How well do first-principles methods describe FeAg3C6N6 (P-31m)?

Lattice constant a: calculated: PBEsol 6.649 Å | lab: 7.028 Å (295 K, powder X-ray diffraction); 7.008 Å (x-ray powder diffraction)
Lattice constant c: calculated: PBEsol 7.303 Å | lab: 7.255 Å (295 K, powder X-ray diffraction)